Computed values

We ran HSE on antifluorite Li2Te [Fm-3m] (-1.5% biaxial strain in the (001) plane) and found that its theoretical direct band gap is 4.103 eV, its E(ε) − E(0) is 1.795 meV per atom and its average of the two in-plane principal stresses (tension taken as positive) is -0.858 GPa.

When the rubidium carbide RbC [No. 189] is calculated with GW (G0W0 from PBEsol), the theoretical direct band gap is 5.476 eV.

When the gallium niobium oxide GaNbO4 [No. 216] is calculated with GGA-PBEsol, the theoretical direct band gap is 5.143 eV.

When Cd2ZnSeTe2 [I-4m2] is calculated with HISS, the theoretical direct band gap is 1.854 eV and the harmonic mean of the directional hole effective masses is 0.266 m0.

When Ge2S3Se [No. 6] ((100)-plane biaxial strain: +2%) is calculated with r²SCAN+rVV10, the theoretical direct band gap is 0.715 eV.

We ran HSE on the sodium gallium arsenide NaGaAs [No. 12] and found that its theoretical direct band gap is 0.955 eV.

When Au2S [Pn-3m] (+0.8% uniaxial strain along [111]) is calculated with HSE, the theoretical direct band gap is 3.005 eV, the E(ε) − E(0) is 0.111 meV per atom and the stress along the uniaxial loading direction (positive for tension) is 0.183 GPa.

When MgZnO2 (alloy, P63mc) is measured, the band gap is 4.5 eV (film). We ran M06-2X on the magnesium zinc oxide MgZnO2 [No. 156] (under uniaxial strain of +3% in the [0001] direction) and found that its theoretical direct band gap is 6.725 eV.

We ran r²SCAN0 on Cu2Ga2Se3Te [No. 5] and found that its theoretical direct band gap is 2.180 eV.

When unstrained Hf3N4 (cubic Th3P4 type, I-43d) is measured, the band gap is 1.8 eV (nearly direct; spectroscopy combined with theory, soft X-ray spectroscopy). When the hafnium nitride Hf3N4 [No. 12] ((001)-plane biaxial strain: -2.25%) is calculated with HSE12s, the theoretical direct band gap is 1.899 eV.

We ran HISS on As2Ga4PSb [No. 111] and found that its theoretical direct band gap is 1.178 eV.

When HgK2S2Se2Si [No. 5] is calculated with HSE, the theoretical direct band gap is 2.400 eV.

In experiments on BP (F-43m), the smallest direct gap is 4.25 eV (film, photo- and electroreflectance). When wurtzite BP (under uniaxial strain of -3.6% in the [0001] direction) is calculated with HISS, the theoretical direct band gap is 3.825 eV.

When 2H-BaNiO3 [No. 194] (under uniaxial strain of -3% in the [0001] direction) is calculated with HSE, the theoretical direct band gap is 3.297 eV, the E(ε) − E(0) is 10.72 meV per atom and the stress along the uniaxial loading direction (positive for tension) is -8.815 GPa.

When the magnesium iodide MgI2 [No. 166] is calculated with DFT-LDA, the theoretical direct band gap is 3.487 eV.

As measured, unstrained AlN (wurtzite, P63mc) has a band gap of 6.23 eV (direct). When wurtzite AlN [No. 186] (+4.5% shear deformation between [1-100] and [11-20]) is calculated with PBEsol+D3(BJ), the theoretical direct band gap is 4.311 eV.